Calculated properties

Cs2WCl4I2 [I4/mmm] | r²SCAN | formation energy: -1.40 eV/atom
CdZn7S7Se [P3m1] | GGA-PBEsol | onset of strong absorption (10 per μm): 3.071 eV | reflectance at 589 nm: 22.96 % | refractive index at 589 nm: 2.833 | extinction coefficient at 589 nm: 0.135 | refractive index at 193 nm: 2.226 | extinction coefficient at 193 nm: 2.194
rhombohedral Co1 O2 Pt1 [R-3m, #166], +3.38% shear strain between [1-100] and [0001] | HISS | density of states within about 0.2 eV of the Fermi level: 0.053 states/eV per atom | energy relative to the unstrained cell: 3.480 meV/atom | shear stress: 3.276 GPa
trigonal Cd1 Se2 Zn1 [P3m1, #156], -1.2% biaxial strain in the (0001) plane | Stillinger-Weber (force field) | lowest optical phonon at the zone centre (negative if imaginary): 74.74 cm⁻¹
orthorhombic Al3 As3 In2 Sb2 [Imm2, #44], +1.5% biaxial strain in the (001) plane | r²SCAN | hole mass (harmonic mean over directions): 0.169 m_e | energy relative to the unstrained cell: 3.347 meV/atom | mean in-plane stress, positive in tension: 1.287 GPa
hexagonal Re1 S2 Se2 V1 [P-6m2, #187], on the lattice of ZrVS2Se2 | rVV10 | density of states within about 0.2 eV of the Fermi level: 0.644 states/eV per atom | spin polarisation near the Fermi level: 11.21 % | largest spin moment on one atom: 1.248 μB
triclinic C5H3ClN2O2 [P1, #1], at 8 GPa | MACE-MPA-0+D3(BJ) (machine-learned potential) | volume: 9.3 Å³/atom [measured: C5H3ClN2O2 (P1) at ambient pressure: volume = 11.50 Å³/atom (100 K, diffraction)]
orthorhombic CH3Cl3Sn [Pnma, #62], at 6 GPa | DFT-LDA | electron effective mass: 0.63 m_e
triclinic C12H24N2S2 [P-1, #2] | HSE06+D3(BJ) (remark: doubtful) | hole mass (harmonic mean over directions): 8.259 m_e
TaNbN [Cm], -0.75% biaxial strain in the (001) plane | r²SCAN | volume: 13.3 Å³/atom
CaNiO2 [P4/mmm], at 8 GPa | r²SCAN | calculated band gap: 0.00 eV
monoclinic Li3 O4 V1 [C2/m, #12], on the lattice of Li3NbO4 | GGA-PBEsol | mean distance to the nearest neighbour: 1.945 Å | mean distance from the V site to its 6 nearest neighbours: 1.924 Å
HfZrCoSi2 [I-4m2] | GGA-PBEsol | magnetic moment: 0.20 μB/atom
orthorhombic Fe7 Pt1 [Pmmm, #47] | rVV10 | magnetic moment: 2.28 μB/atom
rhombohedral Mo1 N4 Ti3 [R-3m, #166] | r²SCAN | density of states within about 0.2 eV of the Fermi level: 0.465 states/eV per atom
C7H8S [P21], +1.2% biaxial strain in the (010) plane | r²SCAN+D3(BJ) | hole mass (harmonic mean over directions): 5.259 m_e | energy relative to the unstrained cell: 0.079 meV/atom | mean in-plane stress, positive in tension: 0.053 GPa